DFT results

compound; space group; case; functional; remark; result; experimental value
Ba2PbTe3; #164; (0001) biaxial strain, ε = -1%; PBE0-1/3; -; theoretical smallest direct gap 3.459 eV; -
Cd2ZnS2Se; #36; -; DFT-HSE06; -; theoretical smallest direct gap 2.263 eV; -
6H-ZnS; P63mc; -1.5% uniaxial strain along [11-20]; DFT-PBEsol; -; theoretical smallest direct gap 2.066 eV; unstrained ZnS (6H, P63mc): band gap = 3.84 eV
PNO2F6; #12; (001) biaxial strain, ε = -2%; BLYP+D3(BJ); -; theoretical smallest direct gap 2.960 eV; -
BaSF; #12; -; TASK; -; theoretical smallest direct gap 3.367 eV; band gap = 2.7 eV (optical reflectance)
AgAlS2; Amm2; on the lattice of AgAlSe2; DFT-PBEsol; doubtful: a control may not isolate what it is meant to, or may not be quite as described; theoretical smallest direct gap 0.398 eV; unstrained AgAlS2 (chalcopyrite, I-42d): band gap = 3.13 eV
BiAsTe3; #160; -; HSE06+D3; -; theoretical smallest direct gap 0.653 eV; -
PbTiAs2O8; #12; -; DFT (LDA); -; theoretical smallest direct gap 2.392 eV; -
ordered Sc0.125Al0.75Ga0.125N; #156; uniaxially strained by +2.4% along [0001]; DFT-r2SCAN; -; theoretical smallest direct gap 3.344 eV; -
silver gallium disulfide; #166; -; DFT-HSE06; -; theoretical smallest direct gap 0.913 eV; AgGaS2 (I-42d): band gap = 2.75 eV (298 K)
Mg6S5Se; #12; -; DFT-PBEsol; -; theoretical smallest direct gap 2.593 eV; -
ordered Si0.375Ge0.625; #160; (0001) biaxial strain, ε = +3%; DFT-HSE06; -; "theoretical smallest direct gap 0.591 eV; energy relative to the unstrained cell 23.04 meV/atom; mean in-plane stress, positive in tension 5.455 GPa"; -